Q: What does DFT-r2SCAN give for the t-HfO2 (101) surface (11.9 Å thick film)?
A: The conduction band minimum below the vacuum level is 2.26 eV.
When HfO2 (phase not stated) is measured, the electron affinity is 2.7 eV.

Q: What does HSEsol give for the monoclinic Pb3Cd2Se5 (010) surface [C2/m] (9.0 Å thick film)?
A: The conduction band minimum below the vacuum level is 3.57 eV.

Task: estimate the HSE06@PBE result for the (11-20) surface of Y2OTe2 [P-6m2] (8.0 Å film).
Answer: conduction band minimum below the vacuum level 2.90 eV

Task: estimate the DFT-PBE result for the rhombohedral InAlPSb (11-20) surface [R3m] (8.6 Å thick film).
Answer: conduction band minimum below the vacuum level 3.96 eV

Task: estimate the LAK result for a Si_{C} center in a sheet of C (biaxial ε_∥ = +3.2%, doping level 1 in 32).
Answer: conduction band minimum below the vacuum level 4.16 eV

Q: What does DFT-PBE give for the trigonal SnSi5 (11-20) surface [P3m1] (film thickness: 6.0 Å, termination: H)?
A: The conduction band minimum below the vacuum level is 3.37 eV.

Task: estimate the PBE+D3(BJ) result for an atomically thin sheet of trigonal Sb2Cl3I3 [P31m] (layer count 2) (remark: doubtful).
Answer: conduction band minimum below the vacuum level 5.17 eV

Task: estimate the DFT-PBEsol result for the cubic CdS (110) surface [F-43m] (12.4 Å thick film).
Answer: conduction band minimum below the vacuum level 4.52 eV
Measurements on CdS (P63mc) find an electron affinity of 4.8 eV (single crystal, photoemission).

Task: estimate the WC result for the monoclinic MgMnS2 (010) surface [Cm] (7.3 Å thick film) (remark: not the ground state).
Answer: conduction band minimum below the vacuum level 4.51 eV

Task: estimate the HSE06@PBE result for the orthorhombic GaAl2As3 (010) surface [Imm2] (6.0 Å thick film).
Answer: conduction band minimum below the vacuum level 4.68 eV

Task: estimate the DFT-PBEsol result for the trigonal TlIn2P3 (11-20) surface [P3m1] (6.3 Å thick film).
Answer: conduction band minimum below the vacuum level 4.54 eV

Task: estimate the r2SCAN+rVV10 result for an atomically thin sheet of monoclinic WSeS [C2/m] (number of layers: 1).
Answer: conduction band minimum below the vacuum level 3.77 eV

Task: estimate the PBE0@PBE result for a sheet of BiTeI [P63mc] (4 layers) (remark: doubtful).
Answer: conduction band minimum below the vacuum level 3.50 eV

Task: estimate the PW91 result for the rhombohedral ZnSiN2 (11-20) surface [R3m] (9.3 Å thick film).
Answer: conduction band minimum below the vacuum level 4.08 eV

Task: estimate the DFT-PBE result for the trigonal CsTlI2 (10-10) surface [P-3m1] (13.5 Å thick film).
Answer: conduction band minimum below the vacuum level 2.63 eV

Q: What does DFT (LDA) give for the chalcopyrite AgGaSe2 (110) surface (4.2 Å thick film)?
A: The conduction band minimum below the vacuum level is 3.91 eV.

Q: What does optB88-vdW give for an atomically thin sheet of Pt2S2TeSe (remark: doubtful)?
A: The conduction band minimum below the vacuum level is 5.33 eV.

Task: estimate the DFT-HSE06 result for the (010) surface of In2Ga3As5 [Cm] (8.2 Å film).
Answer: conduction band minimum below the vacuum level 3.64 eV

Task: estimate the DFT-HSE06 result for the tetragonal In2GaSb3 (100) surface [I-4m2] (6.9 Å thick film).
Answer: conduction band minimum below the vacuum level 4.17 eV

Task: estimate the DFT-PBE result for the monoclinic Ag2CO3 (001) surface [P21/m] (10.0 Å thick film).
Answer: conduction band minimum below the vacuum level 4.96 eV

Task: estimate the DFT-r2SCAN result for a sheet of MoSSe [P-3m1] (1 layer) (remark: doubtful).
Answer: conduction band minimum below the vacuum level 3.67 eV

Q: What does rev-vdW-DF2 give for the orthorhombic AgTaS3 (110) surface [Cmcm] (9.9 Å thick film)?
A: The conduction band minimum below the vacuum level is 5.46 eV.

Q: What does HSE06@PBE give for a sheet of MoSeTe [P63mc] (1 layer) (remark: doubtful)?
A: The conduction band minimum below the vacuum level is 3.06 eV.

Q: What does DFT-HSE06 give for the monoclinic MgSc2GeO6 (010) surface [P21/c] (5.3 Å thick film)?
A: The conduction band minimum below the vacuum level is 2.50 eV.

Task: estimate the DFT-PBE result for the (11-20) surface of In2AlPSb2 [P3m1] (8.7 Å film).
Answer: conduction band minimum below the vacuum level 3.95 eV

Task: estimate the vdW-DF-cx result for an atomically thin sheet of Sc2Se2Te.
Answer: conduction band minimum below the vacuum level 4.61 eV

Q: What does DFT-PBEsol give for the (100) surface of Al3As2Sb [Imm2] (6.2 Å film)?
A: The conduction band minimum below the vacuum level is 5.12 eV.

Task: estimate the revPBE+D3(BJ) result for the orthorhombic CdHg2Te3 (010) surface [Imm2] (20.8 Å thick film).
Answer: conduction band minimum below the vacuum level 4.28 eV

Task: estimate the PBE+D3(BJ) result for an atomically thin sheet of monoclinic Sb2S3 [C2/m] (layer count 2).
Answer: conduction band minimum below the vacuum level 4.81 eV

Q: What does revTPSS give for a (110) film of InAs (about 9 Å thick, with Sb for the outermost As)?
A: The conduction band minimum below the vacuum level is 3.79 eV.

Q: What does DFT-PBE give for the rhombohedral Ga2Al3As3Sb2 (11-20) surface [R3m] (6.2 Å thick film)?
A: The conduction band minimum below the vacuum level is 4.87 eV.

Task: estimate the r2SCAN+D3(BJ) result for the (100) surface of ZrTiO4 [Pmma] (5.8 Å film).
Answer: conduction band minimum below the vacuum level 4.05 eV